Simulation summary

Task: estimate the DFT-PBEsol result for cubic SrTiO3 (-1.5% uniaxial strain along [001]).
Answer: calculated density 5.194 g/cm^3, mean nearest-neighbour (NN) spacing 2.097 angstrom, shortest Sr–neighbor distance in the first coordination shell 2.739 angstrom, distance from strontium to the furthest atom in its first coordination sphere 2.765 angstrom and average strain perpendicular to the loading direction 0.359 %
In the lab, unstrained SrTiO3 (Pm-3m) shows a density of 5.12 g/cm³ (293 K).

Task: estimate the DFT (r2SCAN) result for B2 RuHf (space group Pm-3m).
Answer: calculated density 13.84 g/cm^3, mean nearest-neighbour (NN) spacing 2.793 angstrom, length of lattice vector a 3.225 angstrom and average of the 8 shortest interatomic distances from the Hf site 2.793 angstrom
In experiments on RuHf (Pm-3m), a = 3.233 Å (diffraction).

Q: What does DFT-PBE give for Co2Ag (space group P-3m1)?
A: The calculated density is 9.379 g/cm^3, the mean nearest-neighbour (NN) spacing is 2.487 angstrom, the length of lattice vector a is 2.658 angstrom, the c is 6.534 angstrom and the average of the 12 shortest interatomic distances from the Ag site is 2.729 angstrom.

Task: estimate the DFT-PBEsol result for Ag4TeO5 (space group P-1).
Answer: calculated density 7.669 g/cm^3, mean nearest-neighbour (NN) spacing 2.058 angstrom, length of lattice vector a 6.021 angstrom, length of lattice vector b 6.247 angstrom and c 8.438 angstrom

Q: What does DFT-PBE give for KTlCl2 (space group P-3m1)?
A: The calculated density is 3.898 g/cm^3, the mean nearest-neighbour (NN) spacing is 3.208 angstrom, the length of lattice vector a is 4.447 angstrom, the c is 7.821 angstrom and the average of the 6 shortest interatomic distances from the Cl site is 3.227 angstrom.

Task: estimate the DFT-PBE result for CaCu5-type LaCo5 (space group P6/mmm).
Answer: calculated density 8.285 g/cm^3, mean nearest-neighbour (NN) spacing 2.530 angstrom, length of lattice vector a 5.036 angstrom, c 3.957 angstrom and average first-shell bond length around the Co site 2.476 angstrom
In experiments on it, the density is 8.03 g/cm³ (approximate) and a = 5.105, c = 3.966 Å.

Task: estimate the r²SCAN+D3(BJ) result for Sn4S2Se3Te3 (space group P3m1).
Answer: calculated density 5.804 g/cm^3, mean nearest-neighbour (NN) spacing 2.758 angstrom, length of lattice vector a 3.886 angstrom, c 25.35 angstrom and average of the 6 shortest interatomic distances from the Sn site 2.771 angstrom

Task: estimate the DFT-PBEsol result for YTaO4 (space group Pmn21).
Answer: calculated density 4.257 g/cm^3, mean nearest-neighbour (NN) spacing 1.938 angstrom, length of lattice vector a 3.985 angstrom and length of lattice vector b 6.556 angstrom
Measurements on YTaO4 (phase not stated) find a density of 7.5 g/cm³ (Nb-activated phosphor).

Task: estimate the DFT-PBEsol result for δ′-Ti2N (space group I41/amd).
Answer: calculated density 4.926 g/cm^3, mean nearest-neighbour (NN) spacing 2.030 angstrom, length of lattice vector a 4.106 angstrom, c 8.775 angstrom and average of the 3 shortest interatomic distances from the Ti site 2.050 angstrom
Experiment gives Ti2N (I41/amd) a = 4.198, c = 8.591 Å (delta', ThSi2 type, 298 K, composition about 38 at.% N). Experiment gives Ti2N (P42/mnm) a density of 4.913 g/cm³ (X-ray density).

Q: What does DFT (LDA) give for B2Al2N3P (space group Pmm2)?
A: The calculated density is 3.306 g/cm^3, the mean nearest-neighbour (NN) spacing is 1.727 angstrom, the length of lattice vector a is 2.781 angstrom, the length of lattice vector b is 2.969 angstrom, the c is 9.039 angstrom and the average of the 4 shortest interatomic distances from the B site is 1.718 angstrom.

Task: estimate the DFT-PBEsol result for Sr2HfSnO6 (space group P4/mmm).
Answer: calculated density 6.956 g/cm^3, mean nearest-neighbour (NN) spacing 2.206 angstrom, length of lattice vector a 5.757 angstrom, c 4.095 angstrom and average first-shell bond length around the Sr site 2.880 angstrom

Q: What does DFT-PBE give for Co (space group Fm-3m)?
A: The calculated density is 9.022 g/cm^3, the mean nearest-neighbour (NN) spacing is 2.485 angstrom, the length of lattice vector a is 3.514 angstrom and the average of the 12 shortest interatomic distances from the Co site is 2.485 angstrom.
In experiments on Co (Fm-3m), the density is 8.8 g/cm³ (fcc, 298 K) and a = 3.548 Å (β, fcc, in vacuo).

Q: What does r²SCAN+D3(BJ) give for SrPbBr4 (space group P4/nmm)?
A: The calculated density is 5.320 g/cm^3, the mean nearest-neighbour (NN) spacing is 2.989 angstrom, the length of lattice vector a is 5.701 angstrom, the c is 11.80 angstrom and the average first-shell bond length around the Br site is 3.458 angstrom.

Q: What does DFT-PBE give for In3Na5O4 (space group C2/m)?
A: The calculated density is 3.871 g/cm^3, the mean nearest-neighbour (NN) spacing is 2.269 angstrom, the length of lattice vector a is 8.451 angstrom, the length of lattice vector b is 8.525 angstrom, the c is 6.516 angstrom and the lattice parameter β (conventional cell) is 106.9 degrees.

Q: What does DFT-PBEsol give for Au3Cu3Sn2 (space group Pmm2)?
A: The calculated density is 12.77 g/cm^3, the mean nearest-neighbour (NN) spacing is 2.705 angstrom, the length of lattice vector a is 4.240 angstrom, the length of lattice vector b is 5.913 angstrom, the c is 5.283 angstrom and the average of the 12 shortest interatomic distances from the Au site is 2.880 angstrom.

Task: estimate the r²SCAN+rVV10 result for CaZnGeBi2 (space group P-6m2).
Answer: calculated density 6.565 g/cm^3, mean nearest-neighbour (NN) spacing 2.803 angstrom, length of lattice vector a 4.428 angstrom, c 17.76 angstrom and average of the 3 shortest interatomic distances from the Bi site 2.778 angstrom